Calculated properties

r²SCAN+U predicts that Cr1 F3 K1 (space group I4/mcm, tetragonal) has a largest atom-resolved magnetic moment of 3.10 μB, a spontaneous magnetization of 0.00 T and a ferromagnetic stabilization energy relative to the lowest competing magnetic order of -3 meV per magnetic atom. In the lab, Cr1 F3 K1 (C2/m) shows an ordered moment of 3.34 μB (for Cr, at 10 K, by neutron diffraction, on a polycrystal). hybrid DFT (HSE06) predicts that Ba2 F18 O3 P1 V3 (space group R32, rhombohedral) has a computed Eg (direct) of 5.74 eV, a ρ of 1.52 g/cm3 and an E_hull (compound itself excluded from the hull) of 44 meV/atom.